First-principles data

Crystal & Space group & System & Method & Remark & Result & measured \\
\hline
γ-yttrium disilicate & - & - & HSE06@PBE & - & calculated minimum direct band gap 6.881 eV & - \\
wurtzite magnesium telluride & - & ε_biax = +2% in the (112̄0) plane & GGA-PBEsol & without LO-TO splitting & highest phonon wavenumber at q = 0 (without LO–TO splitting) 257 cm⁻¹ & - \\
WMoN₂ & Pmma & - & optB88-vdW & - & density of states N(E) averaged over approximately E_F ± 0.2 eV 0.437 states/eV per atom & - \\
Co₂PtNi₂ & R3m & ε_biax = -1.2% in the (0001) plane & GGA-PBEsol & - & a 2.532 Å; unit cell dimension c 30.88 Å; density 12.50 g cm⁻³; average nearest-neighbor distance ⟨d_NN⟩ 2.452 Å; min. Pt–1NN distance 2.532 Å; maximum first-shell Pt–neighbour separation r_max 2.662 Å & - \\
TiO₂ (titanium dioxide) & Pnma & - & Buckingham (force field) & doubtful: it relaxed to a cell whose proportions differ from the given one's by over 8% & ΔE (vs. C2/m phase) 189.7 meV per atom & - \\
FeCl₂ (ferrous chloride) & R3̄m & under biaxial strain of +1.5% in the (0001) plane, other dimensions fixed & vdW-DF2 & - & net spin moment 1.3 Bohr magnetons per atom & unstrained FeCl2 (R-3m): saturation moment per atom = 1.467 μB (single crystal, in a saturating field, 4.2 K, saturation magnetisation above the metamagnetic transition) \\
Mo₂Pt₃Pd & Pmm2 & - & GGA-PBEsol & - & maximum first-shell Pt–neighbour separation r_max 2.799 Å & - \\
cubic cesium lithium molybdate & - & - & LDA+U & - & calculated band gap 4.5 eV & optical gap = 4.2 eV (single crystal, optical absorption edge) \\